cubic CaF2: calculated and measured properties

LO phonon
- calculated, DFT-LDA: 487 cm⁻¹
- calculated, r2SCAN+D3: 481 cm⁻¹
- calculated, r2SCAN0: 487 cm⁻¹
- calculated, PBE0: 469 cm⁻¹
- calculated, r2SCANh: 480 cm⁻¹
- calculated, revPBE: 434 cm⁻¹
- calculated, BLYP: 443 cm⁻¹
- calculated, r2SCAN+D4: 478 cm⁻¹
- calculated, GGA-PBE: 448 cm⁻¹
- calculated, GGA-PBEsol: 465 cm⁻¹
- calculated, revPBE+D3: 454 cm⁻¹
- calculated, r²SCAN: 471 cm⁻¹
- calculated, HSE: 469 cm⁻¹
- calculated, B3LYP: 463 cm⁻¹
- lab: 473 cm⁻¹ (fluorite)
- lab: 482 cm⁻¹ (cubic, 298 K)

Direct gap
- calculated, GGA-PBEsol: 7.47 eV
- calculated, HSE: 9.72 eV
- calculated, evGW0@r2SCAN: 11.57 eV
- calculated, vdW-DF3-opt1: 7.48 eV
- calculated, DFT-LDA: 7.33 eV
- calculated, GW (G0W0@r2SCAN): 11.14 eV
- calculated, mBJ: 10.23 eV
- calculated, PBE0: 10.39 eV
- calculated, revPBE+D3(BJ): 7.60 eV
- calculated, HSE06+D3: 9.80 eV
- calculated, GW (G0W0@PBEsol): 10.95 eV
- calculated, GW (G0W0@PBE): 10.93 eV
- calculated, r²SCAN: 8.29 eV
- calculated, GGA-PBE: 7.39 eV
- lab: 11.7 eV (smallest direct gap, fluorite, single crystal, Γ15-Γ1 interband transition, above exciton peak, reflection spectra)
- lab: 12.1 eV (smallest direct gap, far-UV reflectance)

Longitudinal speed of sound
- calculated, SevenNet-0 (machine-learned potential): 6.242 km/s
- calculated, r2SCAN+D4: 6.82 km/s
- calculated, optB88-vdW: 6.65 km/s
- calculated, OFR2: 6.76 km/s
- calculated, BLYP: 6.42 km/s
- calculated, DFT-LDA: 6.934 km/s
- calculated, GGA-PBE: 6.446 km/s
- calculated, AM05: 6.48 km/s
- calculated, PBE+D3: 6.52 km/s
- calculated, r²SCAN: 6.79 km/s
- calculated, GGA-PBEsol: 6.648 km/s
- calculated, WC: 6.609 km/s
- calculated, rVV10: 6.68 km/s
- calculated, r2SCAN+D3: 6.84 km/s
- lab: 6.696 km/s (273.1 K, Hill average of single-crystal constants)
- lab: 6.66 km/s (fluorite, polycrystal)
- lab: 6.674 km/s (fluorite, 295.5 K, Hill average of single-crystal constants, pulse ultrasonic)